Ag₂Cd₃I₁₈Mg₅ (C2, #5) was studied in r2SCAN+rVV10, where its volume equals 35 Å³ per atom. La₂SeSn (P4/mmm, #123) was studied in r2SCAN+rVV10, where its net moment equals 0.0 μB per atom. Be₃N₄W (Pmn2₁, #31) was studied in r2SCAN, where its net moment equals 0.0 μB per atom. LuOSi₃ (P3̄m1, #164) was studied in r2SCAN+rVV10, where its density equals 5.18 g/cm³, its energy above competing phases equals 22 meV/atom and its cohesive energy equals 5.78 eV/atom. Within r2SCAN, Ca3IrN3 (Cmcm) is found to have a density of 5.41 g/cm³, an energy above competing phases of -12 meV/atom, a cohesive energy of 4.80 eV/atom and a states at Fermi level of 0.42 per eV per atom. Within Kwant, on bands from HSE06 with spin-orbit coupling, ordered Bi₂Se₁.₅S₁.₅ (Pmc2₁, #26) is found to have a peak forward tunnelling current of -2.5 log₁₀ of A/cm², a tunnelling resistance at zero bias of 0.2 log₁₀ of Ω cm² and a tunnelling current at a reverse bias of 0.3 V of 1.9 log₁₀ of A/cm². PdSe₃Si (C2/m, #12) was studied in r2SCAN+rVV10, where its calculated band gap equals 1.1 eV. Within PBEsol, GeMg₄Ni (P4/nbm, #125) is found to have an energy of formation of -0.2 eV per atom. Within r2SCAN+rVV10, the (511) Br₄Sb surface (Fd3̄m, #227) is found to have a surface energy of 0.1 J/m². Within r2SCAN+U, AgCu₃Li₂O₆ (C2/m, #12) (temperature: 300) is found to have a lattice thermal conductivity along c at 300 K by the Boltzmann equation in r2SCAN+U of 2.42 W/(m K). GeNi₂SiTi₂ (P4̄m2, #115) was studied in HSE06, where its calculated least direct gap equals 0.94 eV. Within r2SCAN, the (510) N₂Ti₅ surface (C2/c, #15) is found to have a surface energy of 2.3 J/m². Within r2SCAN, NOV₃ (R3̄, #148) is found to have a shear modulus of 113 GPa and a Young's modulus of 291 GPa. Within r2SCAN, magnesium ditelluride (Pnnm, #58) (temperature: 300) is found to have a lattice thermal conductivity along c at 300 K by the Boltzmann equation in r2SCAN of 4.93 W/(m K). Ga₅P₃Se₃ (Pmm2, #25) was studied in r2SCAN+rVV10, where its bulk modulus equals 63 GPa. TiO(SeO3) (C2/m) was studied in r2SCAN+D4, where its net moment equals 0.0 μB per atom. Within r2SCAN, Li6Al5NbO12 (R3m) is found to have a calculated band gap of 2.3 eV. Within r2SCAN, TmCr6GaGe5 (Pm) is found to have a shear modulus of 84 GPa and a Young's modulus of 193 GPa. Within r2SCAN, Ge3Te4S2 (Fdd2) is found to have a net moment of 0.0 μB per atom. Within r2SCAN, Ba₂H₅Ir (I4mm, #107) is found to have an energy of formation of -0.7 eV per atom. As measured, CoMoTeO6 (P21212) has a volume of 13.04 Å³/atom (298 K, diffraction). CoMoTeO6 (P21212) was studied in r2SCAN+U+rVV10, where its volume equals 13 Å³ per atom. Be₂PdS₃ (P4₂/mmc, #131) (temperature: 300) was studied in r2SCAN, where its lattice thermal conductivity along c at 300 K by the Boltzmann equation in r2SCAN equals 17.19 W/(m K) and its rise in the lattice thermal conductivity in r2SCAN at 300 K with one isotope of each element equals 8.7 %. Within HSE06, Cd2ZnAs2 (I41/acd) is found to have a calculated least direct gap of 0.42 eV. Within r2SCAN+U, MgNi₃O₇ (R3̄, #148) (temperature: 300) is found to have a lattice thermal conductivity in its best direction at 300 K by the Boltzmann equation in r2SCAN+U of 47.41 W/(m K), a mean lattice thermal conductivity with one isotope of each element at 300 K by the Boltzmann equation in r2SCAN+U of 34.44 W/(m K), a share of the heat-carrying phonons' scattering that is by four-phonon collisions at 300 K by the Boltzmann equation in r2SCAN+U of 3.0 %, a free path beyond which half of the heat is carried at 300 K by the Boltzmann equation in r2SCAN+U of 162.3 nm, a lattice thermal conductivity along a at 300 K by the Boltzmann equation in r2SCAN+U of 47.41 W/(m K) and a lattice thermal conductivity along b at 300 K by the Boltzmann equation in r2SCAN+U of 47.41 W/(m K). Within r2SCAN, CoSi₃ (P3̄m1, #164) is found to have a shear modulus of 60 GPa and a Young's modulus of 158 GPa. Within HSE06, Au₂CuTaTe₄ (P4̄2m, #111) is found to have a calculated least direct gap of 1.95 eV, a density of 7.94 g/cm³ and an energy above competing phases of -3 meV/atom. ordered ScGa₀.₄Al₂.₆ (P4/m, #83) (spin-orbit: if heavy) was studied in r2SCAN, where its resistivity at 300 K of a square wire 8 nm wide in r2SCAN, with any correction for spin-orbit coupling equals 26.0 μΩ cm. the (221̄) B₂CoCrO₆ surface (C2/c, #15) was studied in r2SCAN+U, where its surface energy equals 0.9 J/m². Within Boltzmann equation in r2SCAN, aluminium sulphide (Pnma, #62) is found to have a share of the lattice thermal conductivity that is tunnelling between modes at 300 K by the Boltzmann equation in r2SCAN of 3.38 %, a ratio of the best direction's lattice thermal conductivity to the worst's at 300 K by the Boltzmann equation in r2SCAN of 2.84, a lattice thermal conductivity in its worst direction at 300 K by the Boltzmann equation in r2SCAN of 5.33 W/(m K), a mean width of the phonons, as a share of their frequency, at 300 K by the Boltzmann equation in r2SCAN of 1.44 % and a mean lattice thermal conductivity in r2SCAN at 300 K of 8.7 W/(m K). Cs₆Lu₈O₁₈ (P1̄, #2) (gap: HSE06, wavelength: 589, thickness: 500) was studied in r2SCAN with independent particles and HSE06's gap, at 589 nm, where its refractive index at 589 nm, if that lies below the direct gap equals 1.89 and its birefringence at 589 nm, if that lies below the direct gap equals 0.065. NdSiZn (P6̄m2, #187) was studied in anisotropic Eliashberg theory in r2SCAN, where its superconducting temperature by anisotropic Eliashberg theory in r2SCAN equals 0.7 K. dicalcium diarsenate (P4₁2₁2, #92) (temperature: 300) was studied in Boltzmann equation in PET-MAD, on a structure that the potential relaxed and DFT didn't, where its mean lattice thermal conductivity at 300 K by the Boltzmann equation in a learned potential equals 2.62 W/(m K), its lattice thermal conductivity in its best direction at 300 K by the Boltzmann equation in a learned potential equals 2.67 W/(m K), its lattice thermal conductivity in its worst direction at 300 K by the Boltzmann equation in a learned potential equals 2.51 W/(m K), its ratio of the best direction's lattice thermal conductivity to the worst's at 300 K by the Boltzmann equation in a learned potential equals 1.06, its mean lattice thermal conductivity with one isotope of each element at 300 K by the Boltzmann equation in a learned potential equals 2.62 W/(m K) and its mean width of the phonons, as a share of their frequency, at 300 K by the Boltzmann equation in a learned potential equals 2.63 %.